Computed values

Sc2O2Se in P-3m1, trigonal by MACE-MPA-0 (machine-learned potential) → mean atomic volume 14.6 Å³ per atom
Ca2ScSe3 in Immm, orthorhombic by PBEsol → E_f -1.88 eV atom⁻¹
AlB2N3 in P-4m2, tetragonal, at 1.5 GPa by HSE06 → a-axis length 2.695 Å, unit-cell parameter c 11.82 Å, mass density 3.505 g/cc, average distance from each atom to its closest neighbor 1.654 Å, shortest bond length from N to its first coordination sphere 1.602 Å, longest N bond length in the first coordination shell 1.806 Å
ordered Mg0.5Zn0.5SiSb1.5P0.5 in P1, triclinic, -0.8% uniaxial strain along [001] by PET-MAD-S 1.6+D3(BJ) (machine-learned potential) → frequency of the lowest Γ-point optical mode (negative values denote imaginary frequencies) 59.60 1/cm
Ba4Au4BiSb3 in P-43m by HSE06 (remark: without LO-TO splitting) → highest phonon wavenumber at q = 0 (without LO–TO splitting) 121 1/cm
YCN2F in Cmcm by r2SCAN → E_f -1.93 eV atom⁻¹
Ti6SnPb in Amm2, orthorhombic by PBEsol → mean atomic volume 17.6 Å³ per atom
NaGeCl3 in R3c, rhombohedral by LDA → effective mass of electrons 1.06 m0
AlAs, -2% biaxial strain in the (111) plane by r2SCAN → energy difference ΔE with respect to the unstrained lattice 10.23 meV/atom, avg. in-plane stress (+ = tension) -3.683 GPa
AlRh in I41/amd, tetragonal, on the lattice of AlCu by HSE06 → near-Fermi-level density of states (DOS, window half-width ≈ 0.2 eV) 0.542 states/eV per atom, Fermi velocity averaged over the Fermi surface 5.131 10⁵ m/s
ordered MoS1.5Se0.5 in Pm, monoclinic by rev-vdW-DF2 → theoretical electronic band gap 0.00 eV [observed: MoS1.5Se0.5 (alloy, P63/mmc): optical gap = 1.79 eV (1 layer, photoluminescence)]
LaAlWO6 in P312, trigonal by LAK (remark: doubtful) → hole eff. mass (directional harmonic avg.) 1.679 m0
ZrNbWN3 in P-3m1, trigonal by optB86b-vdW → near-Fermi-level density of states (DOS, window half-width ≈ 0.4 eV) 0.386 states/eV per atom
In7P3As3Sb in R3m, rhombohedral by PET-MAD-S 1.6 (machine-learned potential) → B_0 57 GPa
CaRuO4F in C2/m, monoclinic by PBEsol → near-Fermi-level density of states (DOS, window half-width ≈ 0.4 eV) 0.494 states/eV per atom, electron spin polarization in an energy window around E_F 39.59 %, maximum local spin moment 0.402 μ_B
ordered InAl0.5Ga0.5S3 in P1, triclinic by PBEsol → mass density 3.684 g/cc, average distance from each atom to its closest neighbor 2.281 Å, a-axis length 6.580 Å, unit-cell parameter b 6.604 Å, unit-cell parameter c 6.671 Å, d_avg (S site to first-shell neighbours) 2.382 Å